Compound & Space group & System & Theory & Remark & Result & experiment \\
\hline
Ru7Pd & Im-3m & - & HSE & - & lowest zone-centre optic mode frequency (negative when imaginary) -316.0 cm⁻¹ & - \\
Sr2MgZn & P4/mmm & +3.38% shear strain between [100] and [001] & r²SCAN & - & average DOS within approximately ±0.2 eV of the Fermi level 0.753 states/eV per atom; Fermi-surface average of v$_{F}$ 4.479 10⁵ m/s; energy relative to the unstrained structure 2.754 meV/atom; shearing stress (τ) 0.774 GPa & - \\
CuHf2Sb3 & P-4m2 & - & r²SCAN-L & - & atomic volume 21.8 Å³/atom & volume 22.03 Å³/atom (diffraction) \\
Ga2AlBN4 & P-42m & - & LDA & - & K$_{0}$ 239 GPa & - \\
L12 MnNi3 & Pm-3m & +2% uniaxial strain along [110] & r²SCAN & - & lowest zone-centre optic mode frequency (negative when imaginary) 204.0 cm⁻¹ & - \\
In3GaNSb3 & R3m & - & r²SCAN & - & lowest zone-centre optic mode frequency (negative when imaginary) 27.37 cm⁻¹ & - \\
PdFe$_{2}$ & Cmmm & - & WC & doubtful: it includes the strain energy of another functional's geometry & E$_{form}$ 0.04 eV/atom & - \\
Zn$_{2}$Au$_{2}$Pd & R-3m & - & SevenNet-0 (machine-learned potential) & - & E$_{form}$ -0.33 eV/atom & - \\
HfOSe & P4/nmm & - & r²SCAN & - & lowest zone-centre optic mode frequency (negative when imaginary) 114.5 cm⁻¹; mean phonon thermal conductivity κ$_{ph}$ at a temperature of 300 K 8.278 W/(m·K); κ$_{lat}$ ⊥ c at room temperature 10.53 W/(m·K); κ$_{L}$ along the c axis at room temperature 3.765 W/(m·K); κ$_{l}$,avg (300 K, no isotope scattering) 8.474 W/(m·K) & - \\
Cu$_{4}$BaAs$_{2}$ & Cmmm & under an applied pressure of 5 GPa & PET-OMAD-S (machine-learned potential) & - & lowest zone-centre optic mode frequency (negative when imaginary) 33.47 cm⁻¹ & - \\
HgAg$_{2}$SiO$_{4}$ & Pmn2$_{1}$ & - & TASK & - & CBM effective mass 0.39 m₀ & - \\
MgZr3N & Pmmm & -2.4% biaxial strain in the (100) plane & r²SCAN+SOC & - & atomic volume 18.4 Å³/atom & - \\